cubic strontium dichloride by PBE0 → isotropic shear modulus 14.4 GPa, isotropic Young's modulus 38.2 GPa, isotropic Poisson's ratio 0.322, elastic constant C11 70.9 GPa, elastic constant C12 18.3 GPa, elastic constant C13 18.3 GPa [expt.: shear modulus 14.34 GPa (fluorite, single crystal, 300 K, isotropic Hill average from single-crystal elastic constants, ultrasonic pulse), Poisson's ratio 0.327 (fluorite, 298 K, Hill average of single-crystal constants, Brillouin scattering elastic constants), C11 70.2 GPa, C12 16.4 GPa (195 K, ultrasonic pulse echo)]
nine-layer rhombohedral barium ruthenium trioxide by BLYP → net magnetic moment 0.00 μB per atom [expt.: BaRuO3 (3C cubic perovskite, Pm-3m): saturation moment per atom 0.16 μB]
tetragonal Al1 Ge1 Nd1 (space group No. 109) by vdW-DF3-opt2 → volume 22.0 Å³ per atom
Re2P (space group Pnma) by rVV10 → lattice constant a 5.610 Å, lattice constant b 2.983 Å, lattice constant c 10.213 Å [expt.: a = 5.54, b = 2.939, c = 10.04 Å (diffraction, on the paper's own axes)]
rhombohedral As3 Sn4 (space group No. 166) by vdW-DF-cx (remark: without LO-TO splitting) → highest zone-center phonon frequency 165 cm⁻¹ [expt.: As3 Sn4 (R3m): highest zone-centre phonon 178 cm⁻¹ (single crystal, polarized Raman)]
galena (lead sulphide) (space group No. 225) by B3LYP → bulk modulus 52 GPa [expt.: bulk modulus 58.6 GPa (galena, 298 K, adiabatic, from single-crystal constants)]
orthorhombic Mg3(BO3)2 (trimagnesium diborate) (space group No. 58) by HSE06+D3 → lattice constant a 4.465 Å, lattice constant b 5.334 Å, lattice constant c 8.338 Å [expt.: a = 4.497, b = 5.398, c = 8.416 Å (diffraction, on the paper's own axes)]
CePt2 (space group Fd-3m) by PBE+D3 → formation energy -0.96 eV per atom
orthorhombic chromium monoarsenide by revPBE+D3 → bulk modulus 107 GPa
α-aluminium oxide (space group No. 167) by SCAN → lattice constant a 4.749 Å, lattice constant c 12.963 Å [expt.: a = 4.75, c = 12.97 Å (corundum, 298 K)]
monoclinic Ag7 P3 Pb1 S12 (space group No. 14) by vdW-DF3-opt2 → lattice constant a 10.796 Å, lattice constant b 9.770 Å, lattice constant c 21.193 Å, cell angle β 118.96 degrees
Cu3Au-type ScPt3 by PBE0 → net magnetic moment 0.06 μB per atom